Simulation summary

Li2O (lithium oxide) (Pnma), Si substitutional on Li (Si_Li) (4-fold site), substituted fraction x = 1/32 by HSE06 -> calculated max. energy gap near EF 1.973 eV, calculated energy separation between the highest filled and lowest empty states 1.890 eV, total spin magnetic moment of the cell 1 Bohr magnetons, maximum local spin moment 0.085 Bohr magnetons; vs lab value: undoped Li2O (Fm-3m): optical gap 6.6 eV (optical absorption)
Ti3Pt2NiGe3 (Imm2), Al substitutional on Ge (Al_Ge) (next to 2 Ni, 2 Pt and 6 Ti), substituted fraction x = 1/12 by r2SCAN -> lattice constant a 4.129 angstrom, b 12.39 angstrom, unit-cell parameter c 5.875 angstrom, mean dopant-site bond length (CN = 10) 2.747 angstrom, relative variation of the volume per atom 0.326 %
Ba3In2WO9 (P-3m1), neutral missing Ba atom (V_Ba) (site 1 of 2), 45 atoms per supercell, pure elements as reference by r2SCAN -> formation enthalpy 9.11 eV
stannite copper cadmium tin selenide, Be substitutional on Cu (Be_Cu), substituted fraction x = 1/10 by r2SCAN -> lattice constant a 5.844 angstrom, unit-cell parameter c 11.49 angstrom, mean dopant-site bond length (CN = 4) 2.285 angstrom, relative variation of the volume per atom -0.110 %
β-magnesium orthosilicate, Mn substitutional on Mg (Mn_Mg) (site 1 of 3), substituted fraction x = 1/8 by PBEsol+U -> total spin magnetic moment of the cell 5 Bohr magnetons, maximum local spin moment 4.596 Bohr magnetons
VCo8(110) (I4/mmm), 10.4-Å-thick slab by MEAM (force field) -> surface energy per unit area 2.20 J m⁻²
KNaSmTaO5(100) (P4/nmm), 5.7-Å-thick slab by HSE12 -> VBM depth below vacuum 6.34 eV
Cd4ZnSe2Te3 (Imm2) by Stillinger-Weber (force field) -> incompressibility 48 GPa